LiOsO3 in R-3c, biaxial ε∥ = -1.5%, (0001) plane by GGA-PBE -> volume 10 Å³ per atom
cubic CdS in F-43m by GGA-PBEsol -> volume 25 Å³ per atom; vs expt.: volume = 24.81 Å³/atom (diffraction)
RuRhAl2 in Pm by GGA-PBEsol -> volume 13 Å³ per atom
paraelectric LiNbO3 by GGA-PBEsol -> volume 11 Å³ per atom; vs expt.: volume = 10.29 Å³/atom (diffraction)
spinel LiV2O4 by MACE-MPA-0 (machine-learned potential) -> volume 11 Å³ per atom; vs expt.: volume = 10.00 Å³/atom (295 K, diffraction)
CoNiGeSi in Pmn21, under uniaxial strain of +2.4% in the [010] direction by LDA -> volume 12 Å³ per atom
cubic SrZrO3 in Pm-3m by SevenNet-l3i5 (machine-learned potential) -> volume 15 Å³ per atom; vs expt.: SrZrO3 (Pnma): volume = 13.79 Å³/atom (diffraction)
LiHgB2C2 in P-3m1 by r2SCAN+D3(BJ)-ATM -> volume 10 Å³ per atom
ordered Mg0.4Zn0.6O in Imm2, biaxial ε∥ = +2.4%, (010) plane by MACE-MPA-0 (machine-learned potential) -> volume 13 Å³ per atom
SrPbTi2O6 in P4/mmm, biaxial ε∥ = +0.75%, (001) plane by GGA-PBE -> volume 12 Å³ per atom
SnSi2Ge3 in P3m1, under uniaxial strain of -1% in the [1-100] direction by GFN1-xTB (tight binding) -> volume 25 Å³ per atom
Cu3O2Se in P-6m2 by SevenNet-l3i5 (machine-learned potential) -> volume 14 Å³ per atom
LiMnAsO5 in P-1 by PBE+U -> volume 11 Å³ per atom
high-temperature clinoenstatite (MgSiO3), under uniaxial strain of -1% in the [001] direction by GGA-PBE -> volume 11 Å³ per atom; vs expt.: unstrained MgSiO3 (Pbca): volume = 10.40 Å³/atom (diffraction)
ZnSnO2 in P4mm by LDA -> volume 16 Å³ per atom
AlPO4 in I-4 by LDA -> volume 14 Å³ per atom; vs expt.: volume = 12.94 Å³/atom (diffraction)
CoFe2 in Cmmm by LDA -> volume 11 Å³ per atom
AuBr in P42/ncm by MACE-MPA-0+D3(BJ) (machine-learned potential) -> volume 27 Å³ per atom; vs expt.: volume = 28.02 Å³/atom (diffraction)
Ag2Pb2Ni3O6 in P-31m by PBE+U -> volume 16 Å³ per atom
GeSi2N4 in Pm, +1% biaxial strain in the (001) plane by PET-OMat-S (machine-learned potential) -> volume 11 Å³ per atom
InGaAsSb in Pmm2 by PET-OMat-S (machine-learned potential) -> volume 30 Å³ per atom
Sc2PdIn in F-43m by GGA-PBEsol -> volume 19 Å³ per atom
Zn4Se2STe in Pm, +1.5% biaxial strain in the (010) plane by GGA-PBEsol -> volume 23 Å³ per atom
CoPdAgIn in F-43m, at 4 GPa by PET-OMat-S (machine-learned potential) -> volume 16 Å³ per atom
CdTe5 in Pmna by GGA-PBEsol -> volume 31 Å³ per atom
ordered WS0.5Se1.5 in Pmn21, biaxial ε∥ = -1.5%, (001) plane by PBE+D3(BJ) -> volume 19 Å³ per atom
HgZnSeTe in R3m by PW91 -> volume 29 Å³ per atom
Ni4In7Sb in R3m, biaxial ε∥ = +1.2%, (0001) plane by CHGNet 0.3.0 (machine-learned potential) -> volume 20 Å³ per atom
Ca2SbTaO6 in I4/m, under an applied pressure of 4 GPa by PET-OMat-S (machine-learned potential) -> volume 14 Å³ per atom
CsCl-type KI, biaxial ε∥ = +2.4%, (110) plane by LDA -> volume 36 Å³ per atom; vs expt.: unstrained KI (Fm-3m): volume = 44.09 Å³/atom (diffraction)
TiCo in Pm-3m, biaxial ε∥ = +1.5%, (001) plane by r²SCAN -> volume 14 Å³ per atom
AlB3N4 in P3m1 by GGA-PBE -> volume 7 Å³ per atom